DFT results

## 2H-silicon carbide [P6_3mc], (10-10) surface, H-capped slab of thickness 16.1 Å
HSE06@PBE results
calculated band-gap energy: 3.52 eV
expt.: bulk SiC (2H, P63mc): band gap = 3.33 eV

## KInTe2 [I4/mcm]
mBJ results
mh* (harmonic average over directions): 0.749 m0

## Hg2MgZn5S4Te4 [P1]
GGA-PBEsol results
volumetric mass density: 5.678 g/cm3
average nearest-neighbor distance ⟨dNN⟩: 2.451 Å
cell length a: 7.219 Å
unit-cell parameter b: 8.277 Å
unit cell dimension c: 8.317 Å
average distance from Zn to its 4 nearest neighbors: 2.499 Å

## calcite-type gallium borate, Cd-on-B substitution (Cd(B)), 1/8 substitution
SevenNet-l3i5 (machine-learned potential) results
substitution energy: 7.82 eV

## AgIr [P4/mmm]
GGA-PBE results
volumetric mass density: 15.46 g/cm3
average nearest-neighbor distance ⟨dNN⟩: 2.701 Å
average distance from Ir to its 12 nearest neighbors: 2.847 Å
average distance from Ag to its 12 nearest neighbors: 2.847 Å

## Pb6SSe5 [P2/m]
r²SCAN results
remark: doubtful: it includes the strain energy of another functional's geometry
ΔHf: -0.68 eV per atom

## Hg2ZnS2Se [P3m1], (11-20) surface, slab thickness = 8.3 Å
DFT-LDA results
CBM depth below vacuum: 4.99 eV

## CdNiCl4 [C2/m]
DFT-LDA results
maximum site-projected spin moment: 1.377 μB

## LiAg2 [P2/m]
PBE+D3 results
remark: doubtful: it includes the strain energy of another functional's geometry
ΔHf: -0.14 eV per atom

## beta-potassium bismuth sulfide, neutral antisite Bi on the S sublattice (Bi(S)), supercell of 28 atoms
r²SCANh results
calculated largest Eg near the Fermi energy: 1.116 eV
calculated occupied-unoccupied gap: 0.686 eV
cell spin magnetic moment: 1 μB
maximum site-projected spin moment: 0.393 μB
expt.: undoped KBiS2 (R-3m): band gap = 1.55 eV (powder, diffuse reflectance)

## PtNiAl3 [P3m1], (11-20) surface, slab thickness = 8.2 Å
r²SCAN+rVV10 results
remark: doubtful: it includes the strain energy of another functional's geometry
surface energy per unit area: 1.89 J/m²

## YRh2Si2 [I4/mmm], (100) surface, slab thickness = 4.0 Å
PET-OMat-S (machine-learned potential) results
surface energy per unit area: 1.79 J/m²

## In2AlNAs2 [Imm2]
r²SCAN results
density of electronic states g(E) within roughly 0.2 eV on either side of the Fermi level: 0.048 states/eV per atom

## SnGe4SeTe4 [Cm], neutral Te vacancy (V(Te)) (site 4 of 4), supercell of 30 atoms
optB88-vdW results
cell spin magnetic moment: 0.001 μB
maximum site-projected spin moment: 0.001 μB

## SnSiC2 [P3m1], (11-20) surface, slab thickness = 8.4 Å
GGA-PBE results
ionization potential (IP): 4.82 eV

## HfSnS2Se2 [Pm], neutral antisite Se on the Sn sublattice (Se(Sn)), 24 atoms per supercell, pure elements as reference
r²SCAN+rVV10 results
remark: doubtful: it includes the strain energy of another functional's geometry
defect formation energy: 1.67 eV